When the Th-Pd-Sn compound ThPdSn [F-43m, No. 216] is calculated with AM05, the softest optical mode frequency at q = 0 (negative if unstable) is 133.4 cm⁻¹.

When Al1 In2 P2 Sb1 [I-4m2, No. 119] ((001) biaxial strain, ε = +1.5%) is calculated with r2SCAN meta-GGA, the softest optical mode frequency at q = 0 (negative if unstable) is 49.98 cm⁻¹.

We ran DFT (PBE) on rutile hafnium dioxide [P4_2/mnm, No. 136] and found that its softest optical mode frequency at q = 0 (negative if unstable) is 94.03 cm⁻¹.

We ran PBE+D3(BJ) on beta-gallium(II) sulfide ((0001) plane strained biaxially by +3%, remaining dimensions unchanged) and found that its softest optical mode frequency at q = 0 (negative if unstable) is 20.01 cm⁻¹.

We ran DFT (PBEsol) on KCdSb (potassium cadmium antimonide) [P4/nmm, No. 129] (uniaxial strain ε = -1.5% along [110]) (remark: doubtful) and found that its softest optical mode frequency at q = 0 (negative if unstable) is 32.08 cm⁻¹.

When 2H-WSe2 [P63/mmc] (-1.6% biaxial strain in the (0001) plane) is calculated with PBE+D3(BJ), the softest optical mode frequency at q = 0 (negative if unstable) is 28.06 cm⁻¹, the average high-frequency dielectric constant is 13.10 and the isotropically averaged refractive index n(λ → ∞) is 3.619. In the lab, unstrained WSe2 (P63/mmc) shows a refractive index of 4.5 (at 589 nm, only one index listed).

We ran EAM (force field) on L10 NiCu ((001) biaxial strain, ε = -0.8%) and found that its softest optical mode frequency at q = 0 (negative if unstable) is 181.6 cm⁻¹.

When Ge1 Si3 [P-4m2, No. 115] ((100) biaxial strain, ε = -3%) is calculated with DFT (PBEsol), the softest optical mode frequency at q = 0 (negative if unstable) is 101.9 cm⁻¹.

When antimony tritelluride (Sb2Te3) [R-3m, No. 166] is calculated with PBE+D3(BJ), the softest optical mode frequency at q = 0 (negative if unstable) is 52.19 cm⁻¹.

We ran DFT (PBE) on 4H-SiC [P63mc] (-2.4% biaxial strain in the (0001) plane) and found that its softest optical mode frequency at q = 0 (negative if unstable) is 190.1 cm⁻¹ and its average high-frequency dielectric constant is 7.048. In the lab, unstrained SiC (4-layer polytype, P63mc) shows an electronic permittivity of 6.78 (along c, fit to measured refractive indices).

We ran Stillinger-Weber (force field) on CdHgSe2 (cadmium mercury selenide) [P3m1, No. 156] (uniaxial strain ε = +1.2% along [1-100]) and found that its softest optical mode frequency at q = 0 (negative if unstable) is 58.46 cm⁻¹.

When SrSnO2 (strontium tin oxide) [P4mm, No. 99] is calculated with optB88-vdW, the softest optical mode frequency at q = 0 (negative if unstable) is 135.4 cm⁻¹.

When Sc3GaN4 (scandium gallium nitride) [P4/mmm, No. 123] is calculated with r2SCAN meta-GGA, the softest optical mode frequency at q = 0 (negative if unstable) is -75.63 cm⁻¹.

When cubic cadmium selenide [F-43m, No. 216] ((001) biaxial strain, ε = +2%) is calculated with MACE-MPA-0 (machine-learned potential), the softest optical mode frequency at q = 0 (negative if unstable) is 139.7 cm⁻¹.

When WMoS2Se2 [P-6m2] (+3.6% biaxial strain in the (0001) plane, other dimensions held) is calculated with rev-vdW-DF2, the softest optical mode frequency at q = 0 (negative if unstable) is 18.79 cm⁻¹.

When a two-dimensional structure of carbon (C) (-2.4% in-plane biaxial strain) is calculated with DFT (PBEsol), the softest optical mode frequency at q = 0 (negative if unstable) is 865.1 cm⁻¹.

We ran PET-OMat-S (machine-learned potential) on Ge3 N8 Zr3 [R3, No. 146] and found that its softest optical mode frequency at q = 0 (negative if unstable) is 90.51 cm⁻¹.

When B1 Ga1 K2 O4 [F-43m, No. 216] is calculated with DFT (PBEsol), the softest optical mode frequency at q = 0 (negative if unstable) is -214.9 cm⁻¹.

We ran PET-MAD-S 1.6 (machine-learned potential) on the Ti-Ta-Al compound TiTaAl4 [Amm2, No. 38] and found that its softest optical mode frequency at q = 0 (negative if unstable) is 166.6 cm⁻¹.

When trigonal Te [P3121] (-1.5% biaxial strain in the (10-10) plane, other dimensions held) is calculated with PBE+D3(BJ), the softest optical mode frequency at q = 0 (negative if unstable) is 81.91 cm⁻¹.

We ran r2SCAN meta-GGA on SrPbTi2O6 (strontium lead titanium oxide) [P4mm, No. 99] and found that its softest optical mode frequency at q = 0 (negative if unstable) is -68.30 cm⁻¹.

We ran DFT (PBEsol) on InGaN2 (indium gallium nitride) [P3m1, No. 156] and found that its softest optical mode frequency at q = 0 (negative if unstable) is 105.0 cm⁻¹.

When K2TaVS6 (potassium tantalum vanadium sulfide) [P4/mmm, No. 123] is calculated with SevenNet-0 (machine-learned potential), the softest optical mode frequency at q = 0 (negative if unstable) is -280.7 cm⁻¹.

When WMo3S8 [P-6m2] (-0.8% biaxial strain in the (0001) plane) is calculated with rVV10, the softest optical mode frequency at q = 0 (negative if unstable) is 18.66 cm⁻¹.

When GaAl3Se6 (gallium aluminum selenide) [R-3, No. 148] is calculated with SevenNet-l3i5 (machine-learned potential), the softest optical mode frequency at q = 0 (negative if unstable) is 65.70 cm⁻¹.

When Pt7Cu3 [C2] is calculated with EAM (force field), the softest optical mode frequency at q = 0 (negative if unstable) is 61.91 cm⁻¹.

We ran DFT-LDA on a two-dimensional structure of Bi1 Ge1 Sb1 Te4 and found that its softest optical mode frequency at q = 0 (negative if unstable) is 34.75 cm⁻¹.

We ran GFN1-xTB (tight binding) on Ge1 Si1 [P3m1, No. 156] ((10-10) biaxial strain, ε = +2%) and found that its softest optical mode frequency at q = 0 (negative if unstable) is 57.11 cm⁻¹.

We ran DFT (PBEsol) on a sheet of BiSbI6 and found that its softest optical mode frequency at q = 0 (negative if unstable) is 26.31 cm⁻¹.

When Sr2TaSnO6 (strontium tantalum tin oxide) [P4/mmm, No. 123] is calculated with MACE-MPA-0 (machine-learned potential), the softest optical mode frequency at q = 0 (negative if unstable) is 11.38 cm⁻¹.

We ran PET-OMAD-S (machine-learned potential) on Y2BiO2 [I4/mmm] (-0.75% biaxial strain in the (001) plane) and found that its softest optical mode frequency at q = 0 (negative if unstable) is 60.28 cm⁻¹.

We ran rigid-ion Morse (force field) on BaSrTi2O6 [P4/mmm] and found that its softest optical mode frequency at q = 0 (negative if unstable) is 117.5 cm⁻¹.